First-principles data

ZnHgTe2 (R3m), (11-20) surface, 6.8 Å film by GGA-PBE → ionisation energy 5.12 eV
GeSe2 (Fdd2), (100) surface, 9.8 Å film by revTPSS (remark: doubtful: it includes the strain energy of another functional's geometry) → surface energy 0.27 J/m²
ZrGeO4, (001) film, about 11 Å thick by HSE06@PBE → calculated band gap 5.55 eV
monoclinic SnGe2Si3N8 (C2), neutral N vacancy defect (VN) (site 1 of 4), cell size N_atoms = 28 by GGA-PBEsol (remark: doubtful) → net spin magnetisation per cell 0.487 Bohr magnetons, maximum site-projected spin moment 0.082 Bohr magnetons
Li4Pt4ZnGa7 (Immm), close pair by GGA-PBE (remark: doubtful: it includes the strain energy of another functional's geometry) → pairwise interaction energy ΔE_int (positive = repulsive) 0.047 eV
trigonal Ti3Mo3Al2C4 (P3m1) by LDA → DOS near E_F (about ±0.4 eV) 0.427 states/eV per atom
monoclinic Al6AsP2Sb3 (Cm) by SevenNet-l3i5 (machine-learned potential) → cell volume per atom 25.8 A^3/atom
Sr2CeSnO6 (P4/mmm) by MACE-MPA-0 (machine-learned potential) → cell volume per atom 15.6 A^3/atom
tetragonal HfCoNiSi2 (I-4m2) by RPBE (remark: doubtful: it includes the strain energy of another functional's geometry) → E_f -0.69 eV atom⁻¹
Sb2Se2S (Pnma) by LDA (remark: doubtful) → conduction-band effective mass 0.32 m_0
monoclinic LiGeTaO5 (C2/c), substitutional In impurity at the Ge site (InGe), 1 out of 4 by rSCAN → net spin magnetisation per cell 1 Bohr magnetons, maximum site-projected spin moment 0.159 Bohr magnetons
cubic CoAsS (P2_13) by GGA-PBEsol → D_calc 6.631 g/cm³, average nearest-neighbor distance 2.266 angstrom, a-axis lattice constant 5.498 angstrom, mean separation ⟨d⟩ between arsenic and its 4 closest neighbors 2.325 angstrom [experiment: density = 6330 kg/m³ (cobaltite), a = 5.56 Å (F0_1 (cobaltite/ullmannite group, listed as F1))]
TiNbAl6 (C2/m) by PW91 → DOS near E_F (about ±0.4 eV) 0.327 states/eV per atom
Al2SeS, neutral Se vacancy defect (VSe) in a sheet, cell size N_atoms = 36 by HSE03 (remark: doubtful) → conduction band minimum below the vacuum level 4.19 eV
vacancy-ordered double perovskite Rb2TeCl6, neutral Cl vacancy defect (VCl), cell size N_atoms = 36 by GGA-PBE → average outward breathing displacement of the defect's nearest neighbours -0.339 angstrom, largest atomic shift in the host crystal 0.339 angstrom
CdZn2S2Se (Imm2), (100) surface, 8.0 Å film by GGA-PBE → average nearest-neighbor distance 2.370 angstrom, slab thickness d between the centres of the outermost atoms 6.529 angstrom, shortest nearest-neighbor distance 2.302 angstrom
trigonal PbCdSSe (P3m1), (11-20) slab, film thickness 6.1 Å by r²SCAN → average nearest-neighbor distance 2.610 angstrom, slab thickness d between the centres of the outermost atoms 4.225 angstrom, shortest nearest-neighbor distance 2.476 angstrom
SiSn (C2/m) by GGA-PBEsol → cell volume per atom 26.9 A^3/atom
cubic AgPb (Pm-3m) by SevenNet-l3i5 (machine-learned potential) → cell volume per atom 25.0 A^3/atom
r-BN (R3m), sheet, N = 3 layers by non-SCC DFTB+LJ (tight binding) → hole effective mass m_h* harmonically averaged over directions 0.653 m_0
cubic ScB12 (Fm-3m), (001) slab, film thickness 11.1 Å by GGA-PBEsol → surface energy 3.97 J/m²
1T-TiS2 (P-3m1), neutral S interstitial (S_i), +1.5% biaxial strain in the (0001) plane, 27-atom supercell by PBE+D3(BJ) → DOS near E_F (about ±0.4 eV) 0.191 states/eV per atom
monoclinic PdAs2 (C2/c) by GGA-PBEsol → cell volume per atom 19.5 A^3/atom [experiment: PdAs2 (Pa-3): volume = 17.81 Å³/atom (diffraction)]
monoclinic TaTi2Se6 (C2/m) by rVV10 → cell volume per atom 22.7 A^3/atom
tetragonal Sc3InN (P4/mmm), substitutional O impurity at the N site (ON), 25% O doping, -0.5% biaxial strain in the (001) plane by MS2 → DOS near E_F (about ±0.4 eV) 0.505 states/eV per atom
orthorhombic Ti2NbCN2 (Immm) by SevenNet-l3i5 (machine-learned potential) → incompressibility 282 GPa
hexagonal Sc3Cd (P6_3/mmc), (0001) slab, film thickness 15.6 Å by PET-OMat-S (machine-learned potential) → surface energy 1.10 J/m²
RuIn3 (P42/mnm), (001) surface, 3.6 Å film by r²SCAN → E_vac − E_F 4.19 eV
RhCo (P-6m2), (11-20) surface, 8.0 Å film by revPBE (remark: doubtful: it includes the strain energy of another functional's geometry) → surface energy 2.34 J/m²
TaTiRu2, (110) film, thickness ≈ 9 Å, Al substituted for the outermost Ru by GGA-PBE → average nearest-neighbor distance 2.678 angstrom, geometric thickness (center to center of the outermost atoms) 7.416 angstrom, distance from a substituted site to the nearest host atom in the film 2.736 angstrom
trigonal Cd2SSe (P3m1), substitutional Cu impurity at the Cd site (CuCd) (next to 1 S and 3 Se), 1 out of 18 by SevenNet-l3i5 (machine-learned potential) → substitution energy 1.16 eV
C15 CaAl2 (Fd-3m), neutral Ca-on-Al antisite, 24-atom cell, Al-rich by SevenNet-l3i5 (machine-learned potential) → formation energy E_f 2.19 eV